Crystal; Symmetry; Case; Functional; Volume per atom [Å³/atom]; measured
Nb3Mo3Al2; R32; +2% biaxial strain in the (0001) plane; PBE; 16.9; -
O3 Re1; P6₃22, #182; -; r2SCAN; 11.3; O3 Re1 (Pm-3m): volume = 13.02 Å³/atom (diffraction)
cubic perovskite CsCaCl₃; -; (110) biaxial strain, ε = +3%; LDA; 29.9; -
alpha-quartz GeO2; P3221; +1.2% biaxial strain in the (0001) plane; rigid-ion Morse (force field); 17.1; unstrained GeO2 (P3221): volume = 13.53 Å³/atom (diffraction)
Cl1 H1 Tl2; P4/mbm, #127; -; PET-OMAD-S (machine-learned potential); 23.0; -
Al4 S1 Se1 Te2; P3m1, #156; -; PBE+D3(BJ); 26.5; -
Fe2SnSi; P-6m2; at 9 GPa; CHGNet 0.3.0 (machine-learned potential); 14.1; -
2H-AuAlO₂; -; -; PBE; 11.5; -
Bi2 Ge1 S2 Te2; I4̄m2, #119; under an applied pressure of 8 GPa; LDA; 25.5; -
B7 P8 Sc1; Imm2, #44; -; PBE+D3(BJ); 14.2; -
Ti2MoAl; Fm-3m; -; rev-vdW-DF2; 15.9; -
FeCoNi; P3m1; -; MEAM (force field); 11.3; -